## GeRu2O6 in P2/c
r2SCAN results
magnetic moment: 0.0 μB/atom

## tetragonal Ti3Cr2Mn3C3 in P4/mmm
PBEsol results
formation energy: -0.4 eV/atom

## trigonal AIS in P3m1
r2SCAN results
volume: 22 Å³/atom
measured: AgInS2 (R-3m): volume = 19.76 Å³/atom (diffraction)

## tetragonal TiSO4 in P-42m
r2SCAN+U+rVV10 results
remark: the magnetic order is undecided
largest atomic moment: 0.39 μB
magnetisation: 0.03 T
lead of parallel spins over the best other order: 0.0 meV per magnetic atom

## trigonal SrLaCuN2 in P-3m1
r2SCAN results
density: 5.06 g/cm³
energy above competing phases: 105 meV/atom
cohesive energy: 4.68 eV/atom

## tetragonal manganese monoxide in P42/mnm
r2SCAN+U results
magnetic moment: 0.0 μB/atom

## orthorhombic Mg3SnP2Se2 in Pmc21
r2SCAN+rVV10 results
density: 3.37 g/cm³
energy above competing phases: 17 meV/atom
cohesive energy: 3.60 eV/atom

## rhombohedral manganese metastannate in R3c, (11-23) surface
r2SCAN+U results
surface energy: 1.2 J/m2